Simulation summary

cubic ZrTiIr4 (No. 216) by r2SCAN meta-GGA -> average DOS within approximately ±0.2 eV of the Fermi level 1.030 states/eV per atom
orthorhombic CuZr (No. 63), uniaxial strain ε = +1% along [001] by DFT (PBEsol) -> lattice constant a 3.175 Å, cell length b 10.36 Å, unit cell dimension c 4.126 Å, ρ_calc 7.573 g/cc, ⟨d_NN⟩ 2.632 Å, minimum first-shell distance around Zr 2.735 Å [measured: unstrained CuZr (amorphous, metallic glass): density 7.33 g/cm³]
orthorhombic B3NP2 (No. 44), (100)-plane biaxial strain: +1% by GFN1-xTB (tight binding) (remark: doubtful) -> electron band mass 0.70 m_0
IrPtAl2 (P4/mmm) by DFT (PBE) (remark: without LO-TO splitting) -> highest Γ-point phonon frequency 383 cm^-1
MoSeTe (R3m) by PBE+D3(BJ) -> theoretical bandgap energy 0.57 eV
orthorhombic CrNbO4 (No. 63) by DFT (PBE) (remark: not the ground state; doubtful) -> harmonic mean of the directional hole effective masses 2.330 m_0
rock-salt LiCl (Fm-3m), at 6 GPa by HSE06 hybrid DFT -> theoretical minimum direct band gap 8.634 eV [measured: LiCl (Fm-3m) at ambient pressure: band gap 9.4 eV]
CuPt-ordered In2PAs by GFN1-xTB (tight binding) -> cell volume per atom 27.2 Å3/atom
trigonal RbAgI2 (No. 164), pressurized to 2 GPa by DFT (PBEsol) -> theoretical minimum direct band gap 2.349 eV
trigonal TiSi4C5 (No. 156) by PET-OMat-S (machine-learned potential) -> G_Hill 107.7 GPa, VRH Young's modulus 272.1 GPa, elastic modulus C11 408.1 GPa, elastic modulus C12 100.7 GPa, elastic modulus C13 63.39 GPa, elastic modulus C33 451.1 GPa
hexagonal TaNbC2 (No. 187), (11-20)-plane biaxial strain: +2.4% by LDA (VWN) -> average DOS within approximately ±0.2 eV of the Fermi level 0.870 states/eV per atom, average v_F 3.265 10⁵ m/s
tetragonal ErTaO4 (No. 119) by DFT (PBE) -> E_form -3.11 eV/atom
tetragonal Pb2TiSnO6 (No. 99) by TPSS (remark: doubtful) -> electron band mass 0.78 m_0
rhombohedral Li5Sb (No. 155) by DFT (PBE) -> ρ_calc 2.355 g/cc, ⟨d_NN⟩ 2.884 Å, lattice constant a 5.116 Å, unit cell dimension c 14.60 Å, average Sb-site bond length (12 nearest neighbors) 2.953 Å
hexagonal MgZnGeSb2 (No. 187), pressurized to 1 GPa by MACE-MPA-0 (machine-learned potential) -> cell volume per atom 26.5 Å3/atom
tetragonal MnFe2Ni2 (No. 123), uniaxial strain ε = -0.75% along [001] by DFT (PBE) (remark: doubtful) -> net spin moment 1.19 μB per atom
tetragonal CoPdNi2 (No. 119), fixed PtPdNi2 cell by DFT (PBEsol) -> ⟨d_NN⟩ 2.599 Å, average Co-site bond length (12 nearest neighbors) 2.621 Å
tetragonal BaPbHf2O6 (No. 123) by WC -> E_form -3.22 eV/atom
orthorhombic IrNiSi2 (No. 31) by PET-OMat-S (machine-learned potential) -> frequency of the lowest Γ-point optical mode (negative values denote imaginary frequencies) 94.41 cm^-1
orthorhombic InGaNSb (No. 26) by MS2 -> average DOS within approximately ±0.2 eV of the Fermi level 0.113 states/eV per atom
orthorhombic WTi2VSe8 (No. 35) by r2SCAN meta-GGA -> cell volume per atom 22.3 Å3/atom
rhombohedral K5Cl4I (No. 166) by PET-OMat-S (machine-learned potential) -> elastic modulus C44 11.08 GPa, Hill-averaged Poisson ratio 0.257, longitudinal wave velocity of the polycrystalline aggregate 3.412 km/s, transverse wave speed c_T in a polycrystalline solid 1.950 km/s, Debye temperature from elastic wave velocities 197.2 K
trigonal ZrSnS3Te (No. 156), (0001)-plane biaxial strain: -0.5% by DFT-LDA -> average DOS within approximately ±0.4 eV of the Fermi level 0.249 states/eV per atom, E_strained − E_unstrained 0.467 meV atom⁻¹, average in-plane stress (tensile positive) -0.534 GPa
hexagonal Nb2W3C2N3 (No. 187), (0001)-plane biaxial strain: +1% by MACE-MPA-0 (machine-learned potential) -> cell volume per atom 10.6 Å3/atom
orthorhombic FeCoPtNi (No. 47) by EAM (force field) (remark: without LO-TO splitting) -> highest Γ-point phonon frequency 278 cm^-1
AgScBi2O7 (I-4m2), at 2.5 GPa by HSE06 hybrid DFT -> theoretical bandgap energy 0.00 eV
trigonal CoI2 (No. 164) by rev-vdW-DF2 -> elastic modulus C12 35.30 GPa, elastic modulus C13 14.51 GPa, elastic modulus C33 25.78 GPa, elastic modulus C44 6.90 GPa, largest local spin magnetic moment μ_spin 0.909 Bohr magnetons, Hill-averaged Poisson ratio 0.302
t-PtBi2 by DFT (PBE) -> average DOS within approximately ±0.2 eV of the Fermi level 0.420 states/eV per atom, structural energy difference relative to the Pa-3 form 10.61 meV atom⁻¹
tetragonal CdSn3O4 (No. 99), fixed MgSn3O4 cell by rev-vdW-DF2 (remark: doubtful: the gap is so narrow that the bands may be inverted) -> electron band mass 0.85 m_0
hexagonal Zr3Al3C5 (No. 194), uniaxial strain ε = +1% along [0001] by DFT (PBEsol) -> lattice constant a 3.328 Å, unit cell dimension c 27.73 Å, ρ_calc 5.177 g/cc, ⟨d_NN⟩ 2.141 Å, minimum first-shell distance around Zr 2.296 Å, maximum first-shell bond length around zirconium 2.473 Å [measured: unstrained Zr3Al3C5 (P63/mmc): a = 3.347, c = 27.642 Å (powder, X-ray diffraction), density 5.02 g/cm³ (ceramic)]
SnZnSSe, 2D sheet by DFT (PBEsol) (remark: doubtful) -> electron affinity (EA) 4.73 eV
monoclinic ZrTi3O8 (No. 8), biaxially strained by -3% in the (100) plane, cell otherwise fixed by DFT (PBE) -> theoretical bandgap energy 3.04 eV